1. Sb2SeTe2 (R3m, #160), two-dimensional structure, 1 layer thick: r2SCAN+D3(BJ) computed E_g (direct) 1.011 eV; vs observed: bulk Sb2SeTe2 (alloy, R-3m): band gap 0.38 eV (4.2 K, infrared transmission)
2. Ga2AlSbAs2(11-20) slab (P3m1, #156), thickness t = 8.2 Å: DFT-HSE06 computed E_g (direct) 1.831 eV
3. diamond-cubic Ge(001) slab (Fd-3m, #227), hydrogen-terminated film, 7.1 Å thick: PBE+D3(BJ) computed E_g (direct) 1.490 eV
4. ordered Si0.5Ge0.5(11-20) slab (P-3m1, #164), hydrogen-terminated film, 5.9 Å thick: HSEsol computed E_g (direct) 2.960 eV
5. alpha-PbF2 (Pnma), (010) surface, 3.9 Å film: DFT-r2SCAN computed E_g (direct) 5.161 eV; vs observed: bulk PbF2 (cubic, Fm-3m): band gap 5.0 eV
6. Ti2N2ClBr (R3m), sheet, 3 layers: DFT (LDA) (remark: doubtful: the gap is so narrow that the bands may be crossed or inverted) computed E_g (direct) 0.596 eV
7. Cd2Zn3S3Te2(11-20) slab (R3m, #160), thickness t = 8.2 Å: PBE+D3 computed E_g (direct) 1.627 eV
8. Al3InAsSb3 (R3m, #160): DFT-r2SCAN computed E_g (direct) 1.099 eV
9. SrPbCl4, (11-20) thin film, ~8 Å thick ({110} of the parent cubic lattice), outermost Pb replaced by Ge: DFT (LDA) computed E_g (direct) 3.039 eV
10. TiSiO4(010) slab (Cmmm, #65), thickness t = 6.2 Å: DFT (LDA) computed E_g (direct) 1.410 eV
11. WAsBr (P63mc, #186): PBE0@PBE computed E_g (direct) 2.254 eV
12. InN, (10-10) film, about 12 Å thick, with Ga for the outermost In: HSE06@PBE computed E_g (direct) 0.885 eV
13. In3As2Sb(11-20) slab (P3m1, #156), thickness t = 8.8 Å: DFT-r2SCAN computed E_g (direct) 1.079 eV
14. HfMoN2O2 (C2/m, #12): DFT-r2SCAN computed E_g (direct) 1.260 eV
15. Hg3Zn2SeTe4(11-20) slab (R3m, #160), thickness t = 4.4 Å: r2SCAN+D4 computed E_g (direct) 1.994 eV
16. Rb2PdC2(11-20) slab (P-3m1, #164), thickness t = 10.9 Å: DFT (LDA) computed E_g (direct) 1.268 eV; vs observed: bulk Rb2PdC2 (P-3m1): smallest direct gap 2.77 eV (powder, diffuse reflectance)